Calculations on the Cr-Mn-Ni compound CrMn3Ni2 (No. 38) (+2.4% equibiaxial strain in (001)) with WC yield a V/N of 10.8 A^3/atom.
With rVV10, we obtain for the Y-Pd compound YPd (No. 62) a V/N of 22.8 A^3/atom.
With PBE+U, we obtain for thallium vanadium fluoride (Tl3VF7) (No. 8) a V/N of 20.5 A^3/atom.
With r²SCAN, we obtain for the Ag-Ga compound Ag7Ga (No. 47) a V/N of 17.2 A^3/atom.
Calculations on cadmium bismuth sulfide (CdBi2S4) (No. 12) with r²SCAN yield a V/N of 25.1 A^3/atom.
With GGA-PBEsol, we obtain for Y8C2BiPb3 (Amm2) a V/N of 25.8 A^3/atom.
With HSE, we obtain for radium tin chloride (RaSnCl6) (No. 148) a V/N of 28.3 A^3/atom.
With PET-OMat-S (machine-learned potential), we obtain for vanadium manganese gallium carbide (V3MnGa2C2) (No. 187) a V/N of 11.8 A^3/atom.
With rev-vdW-DF2, we obtain for NbWS2Se2 (Pm) (+0.8% biaxial strain in the (001) plane) a V/N of 20.2 A^3/atom.
Calculations on KAg3CdC6N6 (No. 149) (+0.5% equibiaxial strain in (0001)) with r²SCAN yield a V/N of 19.9 A^3/atom.
Calculations on the Cu-Al compound CuAl8 (No. 139) with HISS yield a V/N of 15.6 A^3/atom.
Calculations on MnGa2SbO8 (No. 65) (at 10 GPa) with PET-OMat-S (machine-learned potential) yield a V/N of 10.2 A^3/atom.
Calculations on ordered Ta0.5Nb0.5Al3 (No. 65) with PET-OMAD-S (machine-learned potential) yield a V/N of 15.6 A^3/atom.
Calculations on the Mn-Cu-Au compound Mn2CuAu3 (No. 65) with PET-OMat-S (machine-learned potential) (remark: doubtful: it relaxed to a cell whose proportions differ from the given one's by over 8%) yield a V/N of 16.0 A^3/atom.
With r2SCAN+rVV10, we obtain for yttrium nickel thallium germanide (Y2Ni3TlGe4) (No. 115) a V/N of 17.2 A^3/atom.
Calculations on Lu2S2Te (P-3m1) with PET-OMat-S (machine-learned potential) yield a V/N of 25.3 A^3/atom.
Calculations on Hf2PtS2Se4 (No. 8) (-2% uniaxial strain parallel to [001]) with rev-vdW-DF2 yield a V/N of 22.8 A^3/atom.
With GGA-PBEsol, we obtain for the Sc-Ni-Al compound Sc2NiAl3 (No. 166) a V/N of 16.4 A^3/atom.
With r²SCAN, we obtain for TaPtGe (Pnma) a V/N of 16.0 A^3/atom.
With GGA-PBEsol, we obtain for the W-Nb-Al compound WNb5Al2 (No. 115) a V/N of 16.7 A^3/atom.
With GGA-PBEsol, we obtain for the Zr-V compound Zr8V (No. 139) (remark: not the ground state; doubtful) a V/N of 21.0 A^3/atom.
Calculations on ordered CGe0.25Si1.75 (No. 156) with PET-OMat-S (machine-learned potential) yield a V/N of 14.3 A^3/atom.
Calculations on barium aluminum vanadium oxide (BaAl2V2O8) (No. 147) with r²SCAN yield a V/N of 16.1 A^3/atom.
Experimentally, unstrained CuInS2 (I-42d) has a volume of 21.04 Å³/atom (diffraction). Calculations on CuAu-ordered CuInS2 (-0.5% uniaxial strain parallel to [110]) with r²SCAN yield a V/N of 21.2 A^3/atom.